Simulation summary

monoclinic HfZrPtTeS5 (#8) by rVV10 → E_form -1.12 eV per atom
triclinic KGaSnSeS3 (#1), cell parameters taken from KGaGeSeS3 by HSE06 hybrid DFT → calculated minimum direct energy gap 3.124 eV
AlPS4 (I-4) by r2SCAN meta-GGA → volume 22.7 Å^3/atom [experimental value: AlPS4 (P222): volume = 23.99 Å³/atom (diffraction)]
AlBN2 (Cm), +1% biaxial strain in the (010) plane, other dimensions held by DFT-LDA → E_strain 2.612 meV atom⁻¹, average in-plane stress (σ_xx + σ_yy)/2 (tensile > 0) 4.880 GPa
trigonal HfZr2S2Se4 (#156), at 3 gigapascals by r²SCAN+D3(BJ) (remark: without LO-TO splitting) → highest-frequency Γ mode without LO–TO splitting 335 1/cm
AlB2-type TaB2 (#191) by WC → density of states N(E) averaged over approximately E_F ± 0.2 eV 0.342 states/eV per atom, average Fermi velocity 8.730 10⁵ m/s
rhombohedral Nb2N (#166) by DFT (PBEsol) → lowest zone-center optical phonon frequency (negative if imaginary) 158.4 1/cm
BaCu2Se2 (I41/amd) by HSE06 hybrid DFT → calculated band gap 2.67 eV [experimental value: BaCu2Se2 (Pnma): band gap = 1.8 eV (powder, 295 K, diffuse reflectance)]
tetragonal HfGeO4 (#119) by DFT (PBEsol) (remark: without LO-TO splitting) → highest-frequency Γ mode without LO–TO splitting 733 1/cm
rhombohedral Hg2Pb5S4Se3 (#160) by DFT (PBEsol) (remark: doubtful) → electron effective mass m* 0.15 m_e
tetragonal Pd8Zn (#139) by HSE06 hybrid DFT → E_form -0.23 eV per atom
hexagonal LaCuAs (#194) by optPBE-vdW → lowest zone-center optical phonon frequency (negative if imaginary) 77.82 1/cm
monoclinic RbK2TlBr4 (#10) by DFT (PBEsol) → Debye temperature derived from elastic moduli 139.6 K
orthorhombic Ca2MgAsSb (#36), at 2 gigapascals by DFT-LDA → calculated band gap 0.91 eV
rhombohedral CuInAl3GaO8 (#160) by r2SCAN meta-GGA → volume 10.1 Å^3/atom
orthorhombic La3YBi4 (#65) by DFT (PBEsol) → compression modulus 54 GPa
cubic RaTiO3 (#221) by HSE06 hybrid DFT (remark: doubtful: it includes the strain energy of another functional's geometry) → E_form -3.07 eV per atom
rhombohedral ordered Mg0.5Cd0.5S (#160) by WC → calculated band gap 1.93 eV
tetragonal TaP (#109), uniaxial strain ε = -2.4% along [110] by DFT-LDA → calculated band gap 0.00 eV [experimental value: unstrained TaP (I41md): band gap = 0 eV (metallic, no gap)]
SbSAt (P21/m) by r2SCAN meta-GGA (remark: without LO-TO splitting) → highest-frequency Γ mode without LO–TO splitting 302 1/cm
tetragonal Pd5Ge7 (#107) by SevenNet-l3i5 (machine-learned potential) (remark: without LO-TO splitting) → highest-frequency Γ mode without LO–TO splitting 237 1/cm
monoclinic ordered SrGe2Te2.5S0.5 (#12) by HSE06 hybrid DFT → mean bond length between the Ge site and its 6 nearest neighbours 3.020 Å
tetragonal Ta4RuCo (#97) by PET-OMat-S (machine-learned potential) → E_form -0.16 eV per atom
rhombohedral Hf2TaTi3N6 (#155) by DFT (PBEsol) → lowest zone-center optical phonon frequency (negative if imaginary) 135.7 1/cm
chalcopyrite CuGaS2 by MGGAC → calculated band gap 1.65 eV [experimental value: band gap = 2.43 eV]
orthorhombic LiRh2Ge (#71) by r²SCAN+rVV10 → density of states N(E) averaged over approximately E_F ± 0.4 eV 0.252 states/eV per atom
orthorhombic Ti6Cu2RuZn3 (#65) by DFT (PBEsol) → E_form -0.24 eV per atom
RbKPdBr3Cl (Pm) by vdW-DF2 → volume 35.7 Å^3/atom
In4GeBi2S (I-42m) by r2SCAN meta-GGA (remark: without LO-TO splitting) → highest-frequency Γ mode without LO–TO splitting 205 1/cm
rhombohedral CsYIn2Br6 (#146) by GW (G₀W₀@r²SCAN) → calculated minimum direct energy gap 5.410 eV
BaSrSn2Se4 (P2/m) by HSE06 hybrid DFT → electron effective mass m* 0.24 m_e
rhombohedral Sn3TeSe8 (#166) by rVV10 → E_form -0.21 eV per atom